Task: estimate the PBE result for the (110) surface of WMoN (Imma) (7.5 Å film).
Answer: ⟨d_NN⟩ 2.032 Å, film thickness measured between the outermost atomic centers 6.434 Å and minimum interatomic distance 1.907 Å

Q: What does r2SCAN+D3(BJ) give for the MgCuO3 (0001) surface (R-3) (18.2 Å slab)?
A: The maximum local spin moment is 0.841 Bohr magnetons.

Task: estimate the PBE result for the face-centered cubic Co (1 1 0) surface (16.2 Å slab).
Answer: density of electronic states g(E) within roughly 0.2 eV on either side of the Fermi level 1.181 states/eV per atom, near-E_F spin polarization -73.00 % and maximum local spin moment 1.871 Bohr magnetons

Task: estimate the PBE result for W2Mo (C2/m).
Answer: cell volume per atom 16.0 Å^3/atom

Q: What does LDA give for Cu3AgO2 (R-3m) (remark: doubtful: the cell and its end members may not have kept one structure)?
A: The mixing energy relative to Cu2O and Ag2O in the Pn-3m structure is -31.89 meV atom⁻¹.

Task: estimate the optB88-vdW result for the point defect B_i[0] in L10 VIr (P4/mmm) ((001) biaxial strain ε = +0.75%, 32-atom cell, Ir-rich limit) (remark: doubtful: it includes the strain energy of another functional's geometry).
Answer: formation energy 0.64 eV

Q: What does LDA give for the point defect Si_Al (site 1 of 2) in C14 ZrAl2 (P6_3/mmc) (1 out of 24) (remark: doubtful: it includes the strain energy of another functional's geometry)?
A: The energy of substitution is 0.09 eV.

Task: estimate the PBE+D3(BJ) result for HgZn7S8 (Pm) (remark: doubtful: it includes the strain energy of another functional's geometry).
Answer: E_form -0.78 eV/atom

Q: What does PBE give for the point defect Si_N[0] in willemite-II Si3N4 (28-atom simulation cell)?
A: The net μ_spin per cell is 1 Bohr magnetons and the maximum local spin moment is 0.231 Bohr magnetons.

Task: estimate the AM05 result for the (11-20) surface of YInTeSe (R3m) (4.2 Å film).
Answer: IP 4.79 eV

Q: What does rev-vdW-DF2 give for the GeC5 (11-20) surface (P3m1) (4.1 Å slab)?
A: The vacuum work function is 5.39 eV.

Task: estimate the PBEsol result for the (100) surface of orthorhombic TiNiSi (Pnma) (9.1 Å film).
Answer: ⟨d_NN⟩ 2.354 Å, film thickness measured between the outermost atomic centers 8.785 Å and minimum interatomic distance 2.213 Å

Q: What does r2SCAN give for an atomically thin sheet of GeBi2Te4 (R3m) (thickness 1 layer) (remark: doubtful)?
A: The IP is 5.40 eV.

Task: estimate the r2SCAN result for a neutral Te vacancy (site 2 of 4) in a sheet of Sb4AsTe4Br (20-atom cell) (remark: doubtful).
Answer: vacuum work function 5.02 eV

When bulk AlP (F-43m) is measured, the smallest direct gap is 3.62 eV (experimental value from Madelung's handbook).
Q: What does PBE give for the wurtzite AlP (11-20) surface (P6_3mc) (11.7 Å slab)?
A: The computed smallest valence-to-conduction band gap at the same k-point is 1.880 eV.

Q: What does LDA give for the B3N2As (1 0 0) surface (Imm2) (7.1 Å slab)?
A: The IP is 5.83 eV.

Task: estimate the MACE-MPA-0 (machine-learned potential) result for WTe2MoO12 (P4/mmm).
Answer: cell volume per atom 14.1 Å^3/atom

Task: estimate the RPBE result for the point defect V_Ir[0] (site 2 of 2) in RuIr3O8 (Cmmm) (vs. pure elements, 24 atoms/cell) (remark: doubtful: it includes the strain energy of another functional's geometry).
Answer: formation energy 2.19 eV

Q: What does rev-vdW-DF2 give for an atomically thin sheet of Ge2TeSe (Pmc2_1) (thickness 1 layer)?
A: The electron affinity (EA) is 3.68 eV.

Q: What does PBE give for InGaAlP3 (P3m1)?
A: The computed energy band gap is 1.00 eV.

Task: estimate the PBE+D3(BJ) result for a (001) film of AuO2 (about 7 Å thick, with Cu for the outermost Au).
Answer: density of electronic states g(E) within roughly 0.2 eV on either side of the Fermi level 1.794 states/eV per atom

Q: What does r2SCAN give for the point defect V_N[0] (site 6 of 6) in In2AlN3 (P3m1) (36-atom simulation cell)?
A: The average outward movement of the atoms coordinating the defect site is 0.068 Å and the displacement d_max of the most displaced host atom is 0.387 Å.

Task: estimate the PBE result for monoclinic Fe3Se4.
Answer: minimum interatomic distance 2.363 Å

Q: What does PBEsol give for HfZrSi2O8 (I-4m2)?
A: The computed largest gap near E_F is 4.652 eV and the computed gap between the highest occupied and lowest unoccupied levels is 4.652 eV.